DFT results

Au2 In5 Sb1 Sn1 (#44) by DFT (PBEsol) => lattice parameter a 5.050 angstrom, unit-cell parameter b 13.79 angstrom, c 6.691 angstrom, ρ_calc 8.609 g/cm³, mean nearest-neighbour distance 2.838 angstrom
C1 N1 Na1 O1 (#160) by DFT (PBEsol) => lattice parameter a 3.608 angstrom, c 15.10 angstrom, ρ_calc 1.902 g/cm³, mean nearest-neighbour distance 1.511 angstrom, distance from carbon to the closest atom in its first coordination shell 1.193 angstrom, maximum first-shell C–neighbour separation r_max 1.228 angstrom [experiment: a = 3.576, c = 15.1 Å, density = 1.937 g/cm³ (F5_1 type)]
Ga1 In2 S1 Se2 (#156) by r2SCAN+D3(BJ) => lattice parameter a 3.878 angstrom, c 24.63 angstrom, ρ_calc 5.067 g/cm³, mean nearest-neighbour distance 2.544 angstrom, distance from gallium to the closest atom in its first coordination shell 2.498 angstrom, maximum first-shell Ga–neighbour separation r_max 2.618 angstrom
As4 Cu2 Sr3 Zn2 (#164) by DFT (r2SCAN) => lattice parameter a 4.240 angstrom, c 15.83 angstrom, ρ_calc 5.529 g/cm³, mean nearest-neighbour distance 2.684 angstrom, distance from zinc to the closest atom in its first coordination shell 2.549 angstrom, maximum first-shell Zn–neighbour separation r_max 2.589 angstrom
Pb4 Sc5 (#12) by DFT (r2SCAN) => lattice parameter a 11.36 angstrom, unit-cell parameter b 4.359 angstrom, c 9.972 angstrom, ρ_calc 7.997 g/cm³, mean nearest-neighbour distance 3.004 angstrom, angle between the a and c axes of the conventional cell 117.6 degrees
O1 Ti6 (#162) by DFT (r2SCAN) => lattice parameter a 5.103 angstrom, c 4.726 angstrom, ρ_calc 4.723 g/cm³, mean nearest-neighbour distance 2.088 angstrom, distance from titanium to the closest atom in its first coordination shell 2.088 angstrom, maximum first-shell Ti–neighbour separation r_max 2.088 angstrom [experiment: a = 5.13, c = 4.74 Å (diffraction)]
Ag2 Cl6 K1 P1 (#146), +3% biaxial strain in the (0001) plane by hybrid DFT (HSE06) => lattice parameter a 7.552 angstrom, c 19.64 angstrom, ρ_calc 2.561 g/cm³, mean nearest-neighbour distance 2.417 angstrom, distance from silver to the closest atom in its first coordination shell 2.510 angstrom, maximum first-shell Ag–neighbour separation r_max 3.386 angstrom
TaVNi6 (Pmm2) by DFT (r2SCAN) => lattice parameter a 4.139 angstrom, unit-cell parameter b 5.013 angstrom, c 4.427 angstrom, ρ_calc 10.56 g/cm³, mean nearest-neighbour distance 2.460 angstrom, distance from nickel to the closest atom in its first coordination shell 2.423 angstrom
Cd2Sn2AsSb3 (C2) by DFT (r2SCAN) => lattice parameter a 14.20 angstrom, unit-cell parameter b 6.488 angstrom, c 6.452 angstrom, ρ_calc 5.631 g/cm³, mean nearest-neighbour distance 2.723 angstrom, angle between the a and c axes of the conventional cell 116.5 degrees
C6 Cr3 Ti2 W1 (#12) by DFT (r2SCAN) => lattice parameter a 5.266 angstrom, unit-cell parameter b 9.119 angstrom, c 5.112 angstrom, ρ_calc 7.311 g/cm³, mean nearest-neighbour distance 2.115 angstrom, angle between the a and c axes of the conventional cell 110.1 degrees
As2 Cu1 Tb1 (#129), +0.75% biaxial strain in the (001) plane by DFT (PBEsol) => lattice parameter a 3.911 angstrom, c 9.449 angstrom, ρ_calc 8.557 g/cm³, mean nearest-neighbour distance 2.661 angstrom, distance from terbium to the closest atom in its first coordination shell 2.923 angstrom, maximum first-shell Tb–neighbour separation r_max 3.148 angstrom [experiment: unstrained As2 Cu1 Tb1 (P4/nmm): a = 3.901 Å (powder X-ray diffraction)]
Ba1 Cu1 Mg1 (#129), -2% biaxial strain in the (001) plane by DFT (r2SCAN) => lattice parameter a 4.267 angstrom, c 9.858 angstrom, ρ_calc 4.167 g/cm³, mean nearest-neighbour distance 2.926 angstrom, distance from magnesium to the closest atom in its first coordination shell 2.713 angstrom, maximum first-shell Mg–neighbour separation r_max 3.017 angstrom
Ge4 Ni3 Pt1 (#6), +1.5% uniaxial strain along [010] by DFT (r2SCAN) => lattice parameter a 5.377 angstrom, unit-cell parameter b 3.570 angstrom, c 5.906 angstrom, ρ_calc 9.693 g/cm³, mean nearest-neighbour distance 2.369 angstrom, distance from platinum to the closest atom in its first coordination shell 2.433 angstrom
ordered In₀.₆Al₀.₂Ga₀.₂P₀.₄As₀.₆ (#6), -1.6% uniaxial strain along [001] by hybrid DFT (HSE06) => lattice parameter a 7.173 angstrom, unit-cell parameter b 4.155 angstrom, c 16.84 angstrom, ρ_calc 4.860 g/cm³, mean nearest-neighbour distance 2.487 angstrom, distance from aluminum to the closest atom in its first coordination shell 2.426 angstrom
Br4 Nb1 O1 Tl1 (#5) by r2SCAN+rVV10 => lattice parameter a 13.07 angstrom, unit-cell parameter b 3.970 angstrom, c 7.665 angstrom, ρ_calc 5.546 g/cm³, mean nearest-neighbour distance 2.440 angstrom, angle between the a and c axes of the conventional cell 107.6 degrees [experiment: a = 13.049, b = 4.027, c = 7.706 Å (crystal structure determination, on the paper's own axes)]
Ge1 O6 Pb1 Se1 (#149) by hybrid DFT (HSE06) => lattice parameter a 4.911 angstrom, c 5.517 angstrom, ρ_calc 6.553 g/cm³, mean nearest-neighbour distance 1.892 angstrom, distance from lead to the closest atom in its first coordination shell 2.555 angstrom, maximum first-shell Pb–neighbour separation r_max 2.555 angstrom